Simulation summary

Q: What does r2SCAN+rVV10 give for Au₃Pb₂ (space group Fdd2, no. 43)?
A: The shear modulus μ is 11 GPa and the elastic modulus is 33 GPa.

Q: What does r2SCAN+rVV10 give for BaCa2(AsO4)2 (space group C2/c)?
A: The V/N is 13 Å3/atom.

Q: What does GW (G0W0 from r2SCAN) give for N₄₈SbSc₁₅W₁₆ (space group R3, no. 146) (start: r²SCAN)?
A: The calculated bandgap energy is 1.0 eV.

Task: estimate the DFT-r2SCAN result for the (111) surface of TcBe16Sn15As32 (space group P-4).
Answer: surface energy per unit area 0.9 J/m2

Q: What does r2SCAN+rVV10 give for MgZn3S4 (space group P-43m)?
A: The heat of formation is -1.1 eV per atom.

Q: What does an optimally tuned hybrid (PBE-based, with a spin-orbit correction) give for Ag9Ge2O8(NO3) (space group P1)?
A: The calculated direct–fundamental bandgap difference (optimally tuned hybrid functional) is 0.12 eV.

Q: What does DFT-r2SCAN give for magnesium antimonate (MgSb₂O₆) (space group Pbcn, no. 60)?
A: The V/N is 11 Å3/atom.
When MgSb2O6 (P42/mnm) is measured, the volume is 10.97 Å³/atom (diffraction).

Q: What does DFT-r2SCAN give for Al₂HgSe₂ (space group R3̄m, no. 166)?
A: The splitting between the top two valence bands at the VBM is 1.28 eV.

Task: estimate the DFT-r2SCAN result for Y2Ni2Cu15 (space group R-3m).
Answer: V/N 13 Å3/atom

Q: What does r2SCAN+D4 give for HfSe₄Ta (space group C2/m, no. 12)?
A: The calculated bandgap energy is 0.0 eV.

Q: What does DFT-r2SCAN give for Ag3In(PO4)2 (space group C2/m)?
A: The calculated density is 5.90 g cm⁻³, the ΔE vs. competing phases is 5 meV atom⁻¹ and the atomization energy per atom is 4.56 eV per atom.

Q: What does RPBE give for the (100) facet of niobium(II) oxide (NbO) (space group Pm3̄m, no. 221) (slab: large)?
A: The E_ads(F) from RPBE is -2.134 eV.